PBE predicts that rock-salt ZrN in Fm-3m has a density of states within about 0.2 eV of the Fermi level of 0.331 states/eV per atom, a mean Fermi velocity of 10.23 10⁵ m/s, a shear modulus (Hill average) of 149.5 GPa, a Young's modulus (Hill average) of 373.9 GPa, an elastic constant C11 of 526.1 GPa and an elastic constant C12 of 111.8 GPa. When it is measured, the shear modulus is 159 GPa (NaCl type), the Young's modulus is 510 GPa (fcc), the C11 is 471 GPa (rock salt) and the C12 is 88 GPa (295 K, neutron scattering).
r²SCAN gives TaNiAl2 in I4/mmm (at 6 GPa) a density of states within about 0.2 eV of the Fermi level of 0.715 states/eV per atom and a mean Fermi velocity of 2.950 10⁵ m/s.
r²SCAN predicts that cubic perovskite BaMoO3 (+3% biaxial strain in the (110) plane) has a density of states within about 0.2 eV of the Fermi level of 0.407 states/eV per atom, an energy relative to the unstrained cell of 21.35 meV/atom and a mean in-plane stress, positive in tension of 8.820 GPa.
r²SCAN predicts that Mo2Ru2CP3 in #156 (+0.75% biaxial strain in the (0001) plane) has a density of states within about 0.2 eV of the Fermi level of 0.588 states/eV per atom, an energy relative to the unstrained cell of 1.605 meV/atom and a mean in-plane stress, positive in tension of 2.713 GPa.
LDA gives KYZn2Sb2 in #25 (at 3 GPa) (remark: doubtful) a density of states within about 0.2 eV of the Fermi level of 0.384 states/eV per atom.
vdW-DF-C09 predicts that Ni3Ag3Sn2 in #160 (at 20 GPa) has a density of states within about 0.2 eV of the Fermi level of 0.428 states/eV per atom.
PBE predicts that IrAu3N in Pm-3m has a density of states within about 0.2 eV of the Fermi level of 0.816 states/eV per atom.
LAK gives GaAlNSb in #156 (remark: doubtful) a density of states within about 0.2 eV of the Fermi level of 0.246 states/eV per atom.